Simulation summary

[DFT (r2SCAN)] Mn3 Ni2 Si1 [Fd-3m, No. 227]: cell volume per atom = 13 Å³ per atom
[DFT (r2SCAN)] La2CuGa7 [P4mm]: cell volume per atom = 20 Å³ per atom
[DFT (r2SCAN)] Ca1 Mg9 Ni3 [C2/m, No. 12]: cell volume per atom = 19 Å³ per atom
[r2SCAN+rVV10] K2Mn3Te4 [Ibam]: cell volume per atom = 31 Å³ per atom
[DFT (r2SCAN)] Rb3CoAg2H9 [R-3m]: cell volume per atom = 14 Å³ per atom
[r2SCAN+rVV10] C4H9FeN2O2S [C2/m, No. 12]: cell volume per atom = 10 Å³ per atom [lab value: volume 10.60 Å³/atom (173 K, diffraction)]
[DFT (r2SCAN)] Au1 Sn2 Sr2 Zn1 [P-6m2, No. 187]: cell volume per atom = 29 Å³ per atom
[DFT (r2SCAN)] B1 Be1 Nb2 [Amm2, No. 38]: cell volume per atom = 12 Å³ per atom
[DFT (r2SCAN)] Ag4 La1 Mg5 [P4/mmm, No. 123]: cell volume per atom = 20 Å³ per atom
[DFT (r2SCAN)] Ag4 F2 S1 [P2_1/m, No. 11]: cell volume per atom = 17 Å³ per atom
[DFT (r2SCAN)] CsCl-type TbZn: cell volume per atom = 23 Å³ per atom [lab value: volume 22.58 Å³/atom (diffraction)]
[DFT (r2SCAN)] Bi1 K1 O6 Sr3 [R-3c, No. 167]: cell volume per atom = 16 Å³ per atom
[DFT (r2SCAN)] Ag1 Ba1 O3 Y1 [P2_1/m, No. 11]: cell volume per atom = 19 Å³ per atom
[r2SCAN+rVV10] P2 S1 Se3 Sn6 [C2/m, No. 12]: cell volume per atom = 24 Å³ per atom
[r2SCAN+U] F1 Li2 Mn1 O2 [P-1, No. 2]: cell volume per atom = 9 Å³ per atom
[r2SCAN+rVV10] Br8 C2 Pr5 [P-1, No. 2]: cell volume per atom = 31 Å³ per atom
[DFT (r2SCAN)] Ba1 Pd2 Sn2 [P4/nmm, No. 129]: cell volume per atom = 25 Å³ per atom
[r2SCAN+rVV10] gallium diiodide [C2/m, No. 12]: cell volume per atom = 41 Å³ per atom [lab value: GaI2 (R3c): volume 39.97 Å³/atom (diffraction)]
[DFT (r2SCAN)] Al1 La1 Pt1 [Pbcm, No. 57]: cell volume per atom = 22 Å³ per atom
[DFT (r2SCAN)] Co1 Mg1 Sc1 Y1 [P4mm, No. 99]: cell volume per atom = 22 Å³ per atom
[r2SCAN+U] Ca3Fe6Sn2O16 [Pm]: cell volume per atom = 11 Å³ per atom
[DFT (r2SCAN)] TiNb2Mn [I4/mmm]: cell volume per atom = 16 Å³ per atom
[r2SCAN+rVV10] C6H13Cl2NO2PtS [P-1]: cell volume per atom = 11 Å³ per atom [lab value: volume 11.41 Å³/atom (296 K, diffraction)]
[DFT (r2SCAN)] La2 P3 Pd4 Sb1 [P-4m2, No. 115]: cell volume per atom = 19 Å³ per atom